| Formula | Space group | System | Method | Remark | Result | experiment |
|---|---|---|---|---|---|---|
| orthorhombic O₃SrZr(001) surface | Pnma | 5.8-Å-thick slab | GGA-PBE | - | E_vac − E_VBM 4.95 eV | - |
| S₆Sn₂Ti | - | Sb on the Sn site in a sheet, on 1 of 6 sublattice sites | GGA-PBE | doubtful | cell spin magnetic moment 0.500 μ_B; maximum site-projected spin moment 0.057 μ_B | - |
| monoclinic Al₃As₃GaIn₂P₃(010) surface | Cm | 18.2-Å-thick slab | PBEsol+D3(BJ) | doubtful: it includes the strain energy of another functional's geometry | γ_surf 1.04 J m⁻² | - |
| θ-Al₂O₃(100) surface | C2/m | 11.5-Å-thick slab | HSE06@PBE | - | computed minimum direct band gap 6.288 eV | bulk Al2O3 (R-3c): band gap 9.0 eV |
| hexagonal MoSe₄Ta | P6̄m2 | As on the Se site (next to 3 Ta), on 1 of 16 sublattice sites | PBE+D3(BJ) | - | DOS near E_F (about ±0.4 eV) 0.394 states/eV per atom | - |
| 3C-CSi(110) surface | - | 12.3 Å layer with hydrogen surface passivation | r²SCAN+D4 | doubtful: it includes the strain energy of another functional's geometry | γ (relative to bulk and molecular H₂) 0.115 J m⁻² | - |
| cubic B₄NP₃ | P4̄3m | - | MACE-MPA-0+D3(BJ) (machine-learned potential) | - | G_VRH 79.61 GPa; VRH-averaged elastic modulus E 202.8 GPa; largest normal-mode wavenumber at the simulation cell's Brillouin-zone center 510.6 cm^-1; energy of mixing ΔE_mix (reference states: BN and BP, both in space group F4̄3m) 385.7 meV/atom | - |
| orthorhombic As₂In₅P₂Sb | Imm2 | - | GGA-PBE | without LO-TO splitting | highest optical phonon frequency at Γ 297 cm^-1 | - |